First-principles data

According to PBE, SnSrHfTiO₆ [F4̄3m] has a formation enthalpy of -2.80 eV per atom.
At the PET-OMat-S (machine-learned potential) level, PdCuCoSn [Pmm2] shows a formation enthalpy of -0.05 eV per atom.
At the r²SCAN level, KCdSb [P4/nmm] (+0.75% uniaxial strain along [110]) shows an atomic volume of 32.3 Å³/atom.
According to AM05, CdZn4O5 [I-4m2] (remark: doubtful: it includes the strain energy of another functional's geometry) has a formation enthalpy of -1.27 eV per atom.
According to PBE, the indium scandium oxide InScO₃ [P6₃/mmc] (on the lattice of InGaO3) has a calculated E_g^dir of 3.062 eV.
According to LDA, Pb7Ge3Sn4 [R3m] (at 1.5 GPa) has an atomic volume of 31.5 Å³/atom.
At the rev-vdW-DF2 level, ordered SnSe₀.₅Te₀.₅ [Amm2] (+3% biaxial strain in the (001) plane) shows a unit-cell parameter a of 4.579 angstrom, a b-axis lattice constant of 4.525 angstrom, a unit cell dimension c of 12.02 angstrom, a mass per unit volume of 5.919 g cm⁻³, a mean nearest-neighbour distance of 2.819 angstrom and a smallest first-neighbour distance of tellurium of 2.928 angstrom.
At the PBE level, NaMnF4 [P21/c] shows a unit-cell parameter a of 5.821 angstrom, a b-axis lattice constant of 4.999 angstrom, a unit cell dimension c of 5.902 angstrom, a mass per unit volume of 3.142 g cm⁻³, a mean nearest-neighbour distance of 1.936 angstrom and a lattice angle β of the conventional cell of 108.7 degrees. Measurements on it find a = 5.736, b = 4.892, c = 5.748 Å (single crystal, single-crystal X-ray diffraction, on the paper's own axes).
At the PBEsol level, the hafnium ruthenium nitride HfRuN₂ [P4/mmm] shows an electronic density of states near the Fermi level (within about 0.2 eV) of 0.718 states/eV per atom, an average band velocity magnitude at E_F of 3.208 10⁵ m/s, a spin polarisation of the electronic states near the Fermi level of -23.35 % and a highest spin moment of any atom of 0.355 Bohr magnetons.
According to PBEsol, the gallium aluminum nitride Ga₂AlN₃ [P3m1] (-3% uniaxial strain along [11-20]) has a calculated band gap of 2.22 eV. In experiments on Ga2AlN3 (alloy, P63mc), the band gap is 4.09 eV (film, photoluminescence peak).
At the MACE-MPA-0 (machine-learned potential) level, intermetallic Ag₂Pd₇Sn₃ [P3m1] (remark: without LO-TO splitting) shows an ω_max(Γ) of 161 1/cm.
At the PBEsol level, AlP (aluminium phosphide) [Pa3̄] shows a calculated band gap of 1.05 eV. Experimentally, AlP (F-43m) has a band gap of 2.45 eV (300 K, indirect).
At the SevenNet-l3i5 (machine-learned potential) level, Cd2PbSSe2 [I-4m2] shows a formation enthalpy of -0.54 eV per atom.
At the vdW-DF2 level, an isolated sheet of SnO₂ (stannic oxide) (-1% uniaxial strain in its plane, at right angles to a shortest lattice vector) (remark: doubtful) shows a hole conductivity effective mass (directional harmonic mean) of 4.126 m_0.
According to PBEsol, the cesium rubidium platinum chloride CsRbPtCl₆ [F4̄3m] (at 8 GPa) has a hole conductivity effective mass (directional harmonic mean) of 2.248 m_0.
At the PBE+D3 level, ordered Na₀.₅Li₀.₅AuGe [Imm2] (+2.4% biaxial strain in the (100) plane) shows an electronic density of states near the Fermi level (within about 0.2 eV) of 0.265 states/eV per atom.